Computed values

DFT-PBEsol predicts that Y₃TiO [Pm3̄m, no. 221] (on the lattice of Y3ZrO) has a total magnetic moment per atom of 0.28 Bohr magnetons per atom. WC predicts that Fe₄Co₄PtNi [Amm2, no. 38] (at 15 GPa) has a total magnetic moment per atom of 1.50 Bohr magnetons per atom. PBEsol+SOC gives Mg₂MnAs₂O₈ [P1̄, no. 2] a total magnetic moment per atom of 0.38 Bohr magnetons per atom. DFT-PBEsol predicts that RhCo₃Ni₂Ga₆ [I4/mmm, no. 139] (+1.5% biaxial strain in the (110) plane) has a total magnetic moment per atom of 0.11 Bohr magnetons per atom. AM05 gives CrSnO2 [P63/mmc] (spins up-down-up-down) a total magnetic moment per atom of 0.00 Bohr magnetons per atom. DFT-HSE06 predicts that CaFeSi₂O₆ hedenbergite (spins alternating (001) planes) has a total magnetic moment per atom of 0.00 Bohr magnetons per atom. BLYP+SOC gives LiCe2RuO6 [C2/m] a total magnetic moment per atom of 0.10 Bohr magnetons per atom. DFT-PBEsol predicts that CoRh₄ [I4/m, no. 87] (on the lattice of IrRh4) has a total magnetic moment per atom of 0.45 Bohr magnetons per atom. DFT-r2SCAN predicts that L21 TaCo₂Al (+2% biaxial strain in the (110) plane, other dimensions held) has a total magnetic moment per atom of 0.50 Bohr magnetons per atom. When unstrained TaCo2Al (Fm-3m) is measured, the saturation moment per atom is 0.375 μB. DFT (LDA) gives CoCuAuNi₂ [P4mm, no. 99] (-0.8% biaxial strain in the (001) plane) a total magnetic moment per atom of 0.48 Bohr magnetons per atom. PBEsol+SOC predicts that Ca₂Co₃As₄ [P4mm, no. 99] has a total magnetic moment per atom of 0.10 Bohr magnetons per atom. DFT-r2SCAN gives Pt₂NiAgCo₈ [P2/m, no. 10] (-1% uniaxial strain along [010]) a total magnetic moment per atom of 1.40 Bohr magnetons per atom. DFT-r2SCAN predicts that HfVO₄ [C2/m, no. 12] (+2.4% biaxial strain in the (001) plane, other dimensions held) has a total magnetic moment per atom of 0.17 Bohr magnetons per atom. DFT-HSE06 gives Rh2Co8Ni [C2/m] a total magnetic moment per atom of 1.68 Bohr magnetons per atom. r²SCAN+rVV10 predicts that Ag₂CoI₄ [P4̄2m, no. 111] (spins 120° spiral) has a total magnetic moment per atom of 0.00 Bohr magnetons per atom. MS-B86bl gives fcc Fe [Fm-3m] a total magnetic moment per atom of 2.71 Bohr magnetons per atom. In experiments on Fe (fcc, Fm-3m), the saturation moment per atom is 2.5 μB (film, metastable fcc, epitaxial, high-spin, lattice constant 3.65 A). OFR2 predicts that Mn₂CSb [P6₃/mmc, no. 194] has a total magnetic moment per atom of 1.17 Bohr magnetons per atom. TM predicts that Be₅Fe [F4̄3m, no. 216] (+1.5% uniaxial strain along [001]) has a total magnetic moment per atom of 0.26 Bohr magnetons per atom. DFT-r2SCAN predicts that Co3RuAg6Cu6 [Pm] (+1% uniaxial strain along [100], other dimensions held) has a total magnetic moment per atom of 0.42 Bohr magnetons per atom. mBEEF gives Hf₆MnAs₂ [P6̄2m, no. 189] (remark: doubtful) a total magnetic moment per atom of 0.24 Bohr magnetons per atom. r²SCAN-L gives Co₂Pt₃Ni₂ [I4mm, no. 107] a total magnetic moment per atom of 0.85 Bohr magnetons per atom. DFT-PBEsol predicts that Fe₂Ni₉As [P4/mmm, no. 123] (at 5 GPa) has a total magnetic moment per atom of 0.84 Bohr magnetons per atom. DFT-r2SCAN gives Cu₃SeF₈ [C222, no. 21] (on the lattice of Cu3TeF8) a total magnetic moment per atom of 0.08 Bohr magnetons per atom. DFT-PBEsol predicts that Ru₄IrCo [P3m1, no. 156] (-0.8% uniaxial strain along [11-20]) has a total magnetic moment per atom of 0.20 Bohr magnetons per atom. r²SCAN+D3(BJ) predicts that europium tribromide [Cmcm, no. 63] has a total magnetic moment per atom of 1.51 Bohr magnetons per atom. MS1 gives LaIrSbO₆ [P3̄1m, no. 162] a total magnetic moment per atom of 0.11 Bohr magnetons per atom. DFT-r2SCAN gives Mn₄Co₂SnSi [P4̄m2, no. 115] (on the lattice of Mn4Co2SiGe) (remark: doubtful) a total magnetic moment per atom of 0.75 Bohr magnetons per atom. r²SCAN+rVV10 predicts that Nb₂MoReSe₈ [P3m1, no. 156] (on the lattice of Nb2MoReS8) has a total magnetic moment per atom of 0.16 Bohr magnetons per atom. MS-B86bl predicts that Ce2MnCuSi4 [Amm2] has a total magnetic moment per atom of 0.27 Bohr magnetons per atom. vdW-DF-C09 predicts that BaAg2CuF8 [I-4] (at 15 GPa) (remark: doubtful: the run may have ended in a false, metastable or unconverged electronic or spin state) has a total magnetic moment per atom of 0.00 Bohr magnetons per atom. vdW-DF-cx predicts that MgWCo₄Ga₂ [P4/mmm, no. 123] has a total magnetic moment per atom of 0.27 Bohr magnetons per atom. BEEF-vdW gives Mn₁₂Sn₅ [R32, no. 155] (on the lattice of Mn12Ge5) a total magnetic moment per atom of 0.93 Bohr magnetons per atom.